DFT results

ordered Ba0.5Ca0.5HfO3 (P4/mmm, no. 123) by SevenNet-0 (machine-learned potential) (remark: without LO-TO splitting) -> highest phonon wavenumber at q = 0 (without LO–TO splitting) 786 cm^-1
ordered Mg0.125Hg0.875O (P3m1, no. 156) by SevenNet-0 (machine-learned potential) -> lowest ω_opt(Γ) (< 0 if imaginary) 11.00 cm^-1
B4AlNAs4 (R3m, no. 160) by SevenNet-0 (machine-learned potential) -> incompressibility 133 GPa
Hg-Au-Bi compound Hg2AuBi (F-43m, no. 216), at 6 GPa by PW91 -> mean density of states in a window of roughly ±0.2 eV centred on EF 0.471 states/eV per atom, average Fermi velocity 8.242 10⁵ m/s
ordered Pb3Hg0.5Zn0.5Se4 (P2/m, no. 10), +1.2% biaxial strain in the (001) plane by MACE-MPA-0 (machine-learned potential) -> E_strained − E_unstrained 1.051 meV atom⁻¹, average in-plane stress (tensile positive) 0.464 GPa
LiYTe2 (R-3m) by DFT-LDA -> CBM effective mass 0.34 m_0
MgYLuGe2 (magnesium yttrium lutetium germanide) (Cmmm, no. 65) by DFT (r2SCAN) -> calculated band gap 0.00 eV
rock-salt indium nitride by DFT (PBEsol) (remark: without LO-TO splitting) -> highest phonon wavenumber at q = 0 (without LO–TO splitting) 278 cm^-1 [experimental value: InN (F-43m): highest zone-centre phonon 457 cm⁻¹ (film, Raman scattering)]
GeSb2SeTe3, freestanding sheet by rev-vdW-DF2 (remark: doubtful) -> EA 5.30 eV
Ta2NbN3 (tantalum niobium nitride) (P-6m2, no. 187) by PET-OMAD-S (machine-learned potential) -> volume per atom 10.6 Å³ per atom
GeSc2Se2Te2 (I-4m2, no. 119) by DFT-LDA -> volume per atom 25.0 Å³ per atom
L12 TaIr3 by r2SCAN+SOC -> incompressibility 348 GPa
CSi3 (P-4m2, no. 115), +6.75% shear strain between [100] and [001] by GFN1-xTB (tight binding) -> total density of states (TDOS) at EF 0.095 states/eV per atom, E_strained − E_unstrained 20.45 meV atom⁻¹, shear stress 6.019 GPa
ordered Ge0.625Si0.375 (Cm, no. 8), +4.5% uniaxial strain along [100], other dimensions held by PET-MAD-S 1.6 (machine-learned potential) -> E_strained − E_unstrained 18.56 meV atom⁻¹, axial stress under uniaxial loading (tensile positive) 5.947 GPa
ordered Hf0.25Zr0.75O2 (C2/c, no. 15) by HSE03 -> calculated band gap 5.49 eV
rock-salt titanium carbide (Fm-3m, no. 225) by DFT (PBE) -> mean density of states in a window of roughly ±0.2 eV centred on EF 0.151 states/eV per atom, average Fermi velocity 5.675 10⁵ m/s
LiAlH4 (lithium aluminium hydride) (I4_1/a, no. 88), +2% uniaxial strain along [001], other dimensions held by PET-OMAD-S+D3(BJ) (machine-learned potential) -> E_strained − E_unstrained 0.529 meV atom⁻¹, axial stress under uniaxial loading (tensile positive) 1.050 GPa
Ho-Co-Hg compound Ho2Co2Hg (P4/mbm, no. 127) by DFT (PBE) -> ΔHf -0.26 eV atom⁻¹
YSc2N3 (yttrium scandium nitride) (P-3m1, no. 164), -2.4% biaxial strain in the (0001) plane by MACE-MPA-0+D3(BJ) (machine-learned potential) -> lowest ω_opt(Γ) (< 0 if imaginary) 159.6 cm^-1
Mo3ReS6Se2 (P-6m2, no. 187), +0.5% uniaxial strain along [1-100] by PBE+D3(BJ) -> magnetic moment per atom 0.04 μ_B/atom
BaGa2H2 (P-3m1), -3% uniaxial strain along [0001] by DFT (PBEsol) -> calculated band gap 0.00 eV
BaSrZrPbO6 (Pmmm, no. 47) by DFT (PBEsol) (remark: without LO-TO splitting) -> highest phonon wavenumber at q = 0 (without LO–TO splitting) 753 cm^-1
Ag2Nb3S6Te (Amm2, no. 38), +3% biaxial strain in the (001) plane, other dimensions held by DFT (PBEsol) -> mean density of states in a window of roughly ±0.4 eV centred on EF 0.386 states/eV per atom, E_strained − E_unstrained 22.16 meV atom⁻¹, average in-plane stress (tensile positive) 5.844 GPa
hexagonal diamond silicon (P6_3/mmc, no. 194), +1.2% biaxial strain in the (0001) plane by SCC-DFTB (tight binding) -> E_strained − E_unstrained 4.049 meV atom⁻¹, average in-plane stress (tensile positive) 2.611 GPa